Calculated properties

Ca2Ir2Ni [Immm], (100) surface, 6.5 Å film by DFT (PBEsol) => surface energy σ 1.55 J/m^2
monoclinic In2Ge2O7, point defect Ca(In), 1 in 6 by GW (G₀W₀@HSE06) (remark: doubtful) => computed widest gap in the density of states around E_F 2.676 eV [measured: undoped In2Ge2O7 (C2/m): band gap = 4.43 eV]
In4SiCS2 [I-42m] by hybrid DFT (HSE06) => K_0 69 GPa
MoIr [P4/mmm], (101) face, 8.9 Å film by MACE-MPA-0 (machine-learned potential) => surface energy σ 2.54 J/m^2
Ga2Ge2O7 [P21/c] by hybrid DFT (HSE06) => a-axis length 4.989 Å, b 9.715 Å, cell length c 5.614 Å, crystallographic density D_x 4.975 g/cm3, avg. NN distance r_NN 1.753 Å, ∠(a, c) of the conventional cell 103.3 °
ScV3Ir12 [Im-3m] by DFT (PBEsol) => formation energy -0.53 eV atom⁻¹
MnAlSi [Pnma] by HSE12 => computed widest gap in the density of states around E_F 2.415 eV, computed E_LUMO − E_HOMO 2.415 eV
CuZnAs [F-43m], (110) surface, 4.1 Å film by DFT (PBEsol) => electron affinity 3.61 eV
ordered HfS0.5Se1.5 [Pmn21], two-dimensional structure, 3 layers by HISS => CBM effective mass 0.36 m₀
Sr2CdTeO6 [C2/m], (010) surface, 8.6 Å film by DFT (r2SCAN) => computed energy band gap 1.83 eV [measured: bulk Sr2CdTeO6 (P21/c): band gap = 3.8 eV (powder, diffuse reflectance)]
Sn2PtS5Se, neutral point defect V(Sn) (next to 6 S) in a sheet, 27-atom cell by DFT (PBEsol) => computed widest gap in the density of states around E_F 0.737 eV, computed E_LUMO − E_HOMO 0.737 eV
Sc4Ir3Ag [R-3m] by DFT-LDA => electronic DOS in a window of about ±0.4 eV centered on the Fermi energy 0.476 states/eV per atom
NbTe5 [Cmcm], two-dimensional structure, 2 layers by SCAN+rVV10 => electron work function 4.23 eV
MnFeNi5Ga [Amm2] by rev-vdW-DF2 => electronic DOS in a window of about ±0.4 eV centered on the Fermi energy 1.106 states/eV per atom, spin polarization near the Fermi level -14.52 %, maximum atom-resolved spin moment 2.854 μ_B
NiWP2 [P63/mmc], (10-10) surface, 8.6 Å film by PBEsol+DMFT => computed energy band gap 0.00 eV
KSrRhH6 [F-43m] by hybrid DFT (HSE06) => formation energy -0.58 eV atom⁻¹